Compound & Space group & measured & Method & Volume [Å³ per atom] \\
\hline
MnRe2O8 & P-3m1 & - & r²SCAN+U & 17.1 \\
AuS$_{2}$Tl & P4/mbm, No. 127 & - & DFT-PBEsol & 23.9 \\
hafnium(IV) selenite (Hf(SeO$_{3}$)$_{2}$) & P2$_{1}$/c, No. 14 & - & DFT-HSE06 & 16.3 \\
alpha-PtZr & - & PtZr (Pm-3m): volume 18.13 Å³/atom (diffraction) & DFT-r2SCAN & 19.1 \\
CrO3 & P-1 & CrO3 (Ama2): volume 14.71 Å³/atom (diffraction) & r²SCAN+rVV10 & 12.2 \\
Br$_{4}$MgPb & I4$_{1}$/a, No. 88 & - & r²SCAN+rVV10 & 30.3 \\
Ni$_{2}$OsRe & Pmmn, No. 59 & - & DFT-r2SCAN & 12.4 \\
BiGdI$_{6}$ & R3, No. 146 & - & r²SCAN+rVV10 & 43.0 \\
CoGeMn & P4/nmm, No. 129 & - & DFT-r2SCAN & 13.6 \\
Mg2InGaO5 & P63mc & - & DFT-r2SCAN & 11.7 \\
B4O5S & C2 & - & DFT-PBE & 30.5 \\
O$_{6}$Re$_{2}$Si & P$\bar{3}$1m, No. 162 & - & r²SCAN+U & 9.2 \\
K3VO4 & Pmn21 & K3VO4 (I-42m): volume 17.82 Å³/atom (diffraction) & DFT-PBE & 20.9 \\
CaTiN2 & R-3m & CaTiN2 (Pmmn): volume 13.41 Å³/atom (293 K, diffraction) & DFT-r2SCAN & 11.5 \\
AuMg$_{3}$ & P2$_{1}$3, No. 198 & AuMg3 (P-3c1): volume 19.73 Å³/atom (diffraction) & DFT-r2SCAN & 18.7 \\
Co$_{3}$Li$_{7}$O$_{10}$ & P$\bar{1}$, No. 2 & - & r²SCAN+U & 8.0 \\